* W2Hf2C3 (No. 12): PET-OMat-S (machine-learned potential) (remark: without LO-TO splitting) top zone-centre optical mode 741 1/cm
* MnAu5 (Pmmn), +2.4% biaxial strain in the (100) plane: PBEsol magnetization M 0.71 μB/atom
* IrC6N6H3 (No. 162): HSE06 computed band-gap energy 6.97 eV
* C6H12Se2 (No. 2): HSE06+D3 unit-cell parameter a 4.552 Å, length of lattice vector b 9.727 Å, length of lattice vector c 10.86 Å, density 1.865 g/cm3, mean nearest-neighbour distance 1.185 Å, shortest bond length from C to its first coordination sphere 1.089 Å
* Hf2TiS4Se2 (No. 156): PET-MAD-S 1.6+D3(BJ) (machine-learned potential) formation energy -1.65 eV/atom
* Sn2SiGeO8 (I-4m2): SevenNet-l3i5+D3(BJ) (machine-learned potential) formation energy -1.88 eV/atom
* ZnCuSn2O6 (R3): LDA magnetization M 0.10 μB/atom
* SiO2 (No. 40): Vashishta (force field) volume per atom 14.6 Å³/atom; vs observed: SiO2 (P3221): volume 12.55 Å³/atom (diffraction)
* Pt2Ni3Pb4 (No. 156): PBEsol lowest zone-centre optic mode frequency (negative when imaginary) 44.23 1/cm
* Mn2Ni2PdCu (I4mm): PET-OMat-S (machine-learned potential) Γ-point frequency of the computational cell's topmost phonon branch 258.4 1/cm, energy relative to the I4/mmm ordering with 67% unlike pairs 0.366 meV/atom
* Sc2Mg3Ge (No. 6): rev-vdW-DF2 electronic density of states near the Fermi level (within about 0.2 eV) 0.907 states/eV per atom
* CrHfCN (P21/c): r2SCAN density 9.826 g/cm3, mean nearest-neighbour distance 2.147 Å, unit-cell parameter a 5.410 Å, length of lattice vector b 6.278 Å, length of lattice vector c 5.396 Å, β (conventional cell) 108.9 °